Li2CdGeS3Se (space group Cm, monoclinic) was studied in HSE06, where its computed band gap equals 3.01 eV.
Within HSE06, MgCd2Te3 (space group C2) (+3% shear strain between [100] and [010]) is found to have a computed band gap of 1.49 eV.
Within LDA+U, LuInCr2O8 (space group P-3m1) is found to have a computed band gap of 1.79 eV.
Within PBEsol, Ca2IrGaO6 (space group C2/m) (+0.75% biaxial strain in the (010) plane) is found to have a computed band gap of 0.00 eV.
Sc4Te3Se (space group Fm-3m, cubic) was studied in MS-B86bl, where its computed band gap equals 0.00 eV.
Within TM, Ti2PdAuGa4 (space group Amm2, orthorhombic) (lattice parameters set to Sc2PdAuGa4 values) is found to have a computed band gap of 0.00 eV.
MnCu2Zn (space group P4/mmm, tetragonal) was studied in HSE12s, where its computed band gap equals 0.00 eV.
FePt2Zn (space group Pmmm, orthorhombic) (ferromagnetic alignment) was studied in HISS, where its computed band gap equals 0.00 eV.
Within evGW0@r2SCAN, SnS2O8 (space group C2/m, monoclinic) (at 2 GPa) is found to have a computed band gap of 6.36 eV.
Mn3Co4Si (space group P4/mmm, tetragonal) was studied in r²SCAN, where its computed band gap equals 0.00 eV.
SnBr2I2 (space group C2/c, monoclinic) (at 1 GPa) was studied in HSE06+D3(BJ), where its computed band gap equals 2.94 eV.
Within HSE06, Ba4Hf3S10 (space group I4/mmm, tetragonal) (under +2.4% shear between [100] and [001]) is found to have a computed band gap of 1.41 eV.
Au4Ag4Ge (space group I4/mmm, tetragonal) was studied in HSE12s, where its computed band gap equals 0.00 eV.
Within HISS, Cs2NiF5 (space group P4/mmm, tetragonal) is found to have a computed band gap of 4.77 eV.
Within r²SCAN, BaSnF6 (barium hexafluorostannate) (space group Fm-3m, cubic) (+1.6% equibiaxial strain in (111), other strain components zero) is found to have a computed band gap of 6.62 eV.
B2 PdAl (lattice parameters set to PdGa values) was studied in HSE06, where its computed band gap equals 0.00 eV.
BeCu2GeS4 (space group I-4, tetragonal) (-1% (001) biaxial strain) was studied in GW (G0W0 from r2SCAN), where its computed band gap equals 2.12 eV.
AgGaTe2 (silver gallium telluride) (space group P-4m2, tetragonal) was studied in HSE06, where its computed band gap equals 0.52 eV. As measured, AgGaTe2 (I-42d) has a band gap of 1.36 eV.
TiRu2Al5 (space group P2/m, monoclinic) (lattice parameters set to TiNi2Al5 values) was studied in PBEsol, where its computed band gap equals 0.00 eV.
Cs2PbHgCl6 (space group P4/mmm, tetragonal) (ordered P4/mmm structure with 67% unlike-atom pairs) was studied in r2SCAN0, where its computed band gap equals 2.54 eV.
Within HSE06, YLuAl2O6 (space group P4/mmm, tetragonal) is found to have a computed band gap of 4.52 eV.
NbV2W9 (space group Immm) (+5.4% shear strain between [010] and [001]) was studied in HSE12s, where its computed band gap equals 0.00 eV.
Within optPBE-vdW, Re4Se3Te5 (space group Cm, monoclinic) is found to have a computed band gap of 0.00 eV.
Within AM05+SOC, Ti4FeRh (space group P4/mmm, tetragonal) is found to have a computed band gap of 0.00 eV.